## beta-nickel diarsenate [C2/m, No. 12]
r2SCAN+U results
density: 4.93 g/cm³

## RbCuHfTe3 [P21/m, No. 11]
r2SCAN+rVV10 results
shear modulus: 10 GPa
Young's modulus: 26 GPa

## CaAuSb [P63mc, No. 186]
DFT (r2SCAN) results
volume: 25.1 Å³/atom
observed: CaAuSb (P63/mmc): volume = 23.85 Å³/atom (diffraction)

## Ba2MnTeO6 [Fm-3m, No. 225], transition: Néel
r2SCAN linear response, Monte Carlo results
Néel temperature by linear response: 48 K
observed: Néel temperature = 20 K

## copper cadmium germanium sulfide [I-42m, No. 121]
DFT (PBE) results
volume: 20.4 Å³/atom
observed: Cu2CdGeS4 (Pmn21): volume = 19.85 Å³/atom (diffraction)

## Ta3NbO6 [R-3, No. 148]
DFT (r2SCAN) results
volume: 13.6 Å³/atom

## Ba2AlMoO6 [I4/mmm, No. 139]
r2SCAN+U results
largest atomic moment: 0.52 μB
magnetisation: 0.00 T
lead of parallel spins over the best other order: -17 meV per magnetic atom

## NiS [Fm-3m]
r2SCAN+rVV10 results
largest atomic moment: 1.22 μB
magnetisation: 0.00 T
size of the spin polarisation at Fermi level: 0.0 %
lead of parallel spins over the best other order: -248.7 meV per magnetic atom
observed: NiS (phase not stated): ordered moment = 1.7 μB (for Ni, antiferromagnetic phase, absolute moment)

## Li3MnCuP2 [P4/nmm, No. 129]
DFT (r2SCAN) results
formation energy: -0.61 eV/atom

## ScTiFe3Al [P63mc]
DFT (r2SCAN) results
density: 5.53 g/cm³
energy above competing phases: 39 meV/atom
cohesive energy: 4.64 eV/atom
states at Fermi level: 0.85 per eV per atom

## fcc lanthanum(III) hydride
r2SCAN+rVV10 results
formation energy: -0.70 eV/atom

## CdSnSBr2 [Cmcm, No. 63]
hybrid DFT (HSE06) results
computed band gap: 2.98 eV
observed: CdSnSBr2 (orthorhombic): band gap = 2.72 eV